{"formula": "Sc2FeZn4Ge2", "sg": "I4/mmm", "case": "on the lattice of Sc2FeAl4Ge2", "xc": "r2SCAN meta-GGA", "C13 [GPa]": 75.51, "C33 [GPa]": 156.4, "C44 [GPa]": 51.38, "maximum atom-resolved spin moment [μB]": 2.557, "Poisson's ratio (Hill)": 0.278, "isotropic aggregate V_P [km/s]": 5.079}
{"formula": "Al3In4P6As", "sg": "R3m", "xc": "PET-OMat-S (machine-learned potential)", "C44 [GPa]": 31.14, "Poisson's ratio (Hill)": 0.270, "Vickers hardness (empirical model) [GPa]": 5.373, "isotropic aggregate V_P [km/s]": 5.374, "transverse acoustic velocity v_T in polycrystalline form [km/s]": 3.019, "Debye temperature from elastic constants [K]": 345.1}
{"formula": "Tl3SbF6", "sg": "R3", "xc": "r2SCAN meta-GGA", "calculated direct band gap [eV]": 3.962}
{"formula": "InMo3C2", "sg": "P63/mmc", "xc": "LDA (VWN)", "average DOS within approximately ±0.4 eV of the Fermi level [states/eV per atom]": 0.689}
{"formula": "NbTaLu2O8", "sg": "P2", "xc": "SevenNet-l3i5 (machine-learned potential)", "formation energy per atom [eV per atom]": -3.20}
{"formula": "HgCdSeTe", "sg": "Pmn21", "case": "on the lattice of HgZnSeTe", "xc": "r2SCAN meta-GGA", "nearest-neighbor distance averaged over all atoms [angstrom]": 2.625, "average Cd-site bond length (4 nearest neighbors) [angstrom]": 2.661}
{"formula": "CsH", "sg": "Pm-3m", "case": "biaxially strained by +3% in the (111) plane", "xc": "GW (G0W0 from PBE)", "calculated electronic band gap [eV]": 4.39, "measured": "CsH (Fm-3m): band gap 4.4 eV (at zero pressure)"}
{"formula": "AuS2Cl", "sg": "C2221", "case": "uniaxial strain ∥ [100]: +1%, transverse dimensions constant", "xc": "HSE06+D3", "nearest-neighbor distance averaged over all atoms [angstrom]": 2.159, "shortest Au–neighbor distance in the first coordination shell [angstrom]": 2.340, "longest Au–X distance (X = first-shell neighbor) [angstrom]": 2.475}
{"formula": "Ta2VScO8", "sg": "P2", "case": "biaxially strained by -3% in the (001) plane", "xc": "GGA-PBEsol", "magnetization M [μB/atom]": 0.17}
{"formula": "β-Lu2Si2O7", "case": "external pressure of 3 GPa", "xc": "TM", "hole effective mass m_h* harmonically averaged over directions [m₀]": 2.617}
{"formula": "Zn2Rh4HfSi", "sg": "P4/mmm", "xc": "GGA-PBEsol", "remark": "without LO-TO splitting", "ω_max(Γ) [cm^-1]": 295}
{"formula": "Al6Cu2NiPt", "sg": "P3m1", "case": "biaxially strained by +0.5% in the (0001) plane", "xc": "TM", "average DOS within approximately ±0.2 eV of the Fermi level [states/eV per atom]": 0.198}
{"formula": "C5H3Cl2HgI2Bi", "sg": "C2/c", "xc": "r2SCAN+D3(BJ)", "calculated direct band gap [eV]": 1.951}
{"formula": "Mn2P", "sg": "I4/mcm", "xc": "r2SCAN meta-GGA", "formation energy per atom [eV per atom]": -0.01}
{"formula": "Hf4Se5S3", "sg": "Pm", "case": "54% unlike-species pairs, Pm ordering", "xc": "RS-DDH", "calculated direct band gap [eV]": 1.202}
{"formula": "Ge2Si", "sg": "I4/mcm", "xc": "GGA-PBEsol", "mean atomic volume [Å³ per atom]": 17.4}
{"formula": "cubic perovskite SrSiO3", "case": "biaxially strained by -1% in the (001) plane", "xc": "PET-OMAD-S (machine-learned potential)", "mean atomic volume [Å³ per atom]": 9.6, "measured": "unstrained SrSiO3 (C2/c): volume 14.92 Å³/atom (293 K, diffraction)"}
{"formula": "MnFeCo6", "sg": "Cmmm", "xc": "PET-OMat-S (machine-learned potential)", "bulk modulus [GPa]": 63}
{"formula": "PbMgSSe", "sg": "R3m", "xc": "GGA-PBEsol", "remark": "doubtful", "low-frequency dielectric constant": 39.4}
{"formula": "Al5FeHf", "sg": "P4/mmm", "case": "biaxially strained by -3.6% in the (110) plane", "xc": "rVV10", "remark": "doubtful: the average over energy may be far from the value at the Fermi level itself, and can even change the other way", "average DOS within approximately ±0.2 eV of the Fermi level [states/eV per atom]": 0.377}
{"formula": "GaFe2AgTe4", "sg": "Aem2", "xc": "PET-OMat-S (machine-learned potential)", "remark": "not the ground state", "transverse acoustic velocity v_T in polycrystalline form [km/s]": 1.497, "Debye temperature from elastic constants [K]": 161.2}
{"formula": "AsSe2", "sg": "R-3m", "xc": "optB86b-vdW", "formation energy per atom [eV per atom]": -0.01}
{"formula": "Cd3Zn2Te5", "sg": "Cm", "case": "-1.6% biaxial strain in the (100) plane", "xc": "vdW-DF-cx", "calculated direct band gap [eV]": 0.851, "measured": "Zn0.40Cd0.60Te (alloy, F-43m): band gap 1.84 eV (film, 4.5 K, exciton photoluminescence plus binding energy)"}
{"formula": "BaSiAs2O8", "sg": "C2/m", "xc": "r2SCAN meta-GGA", "calculated electronic band gap [eV]": 4.24}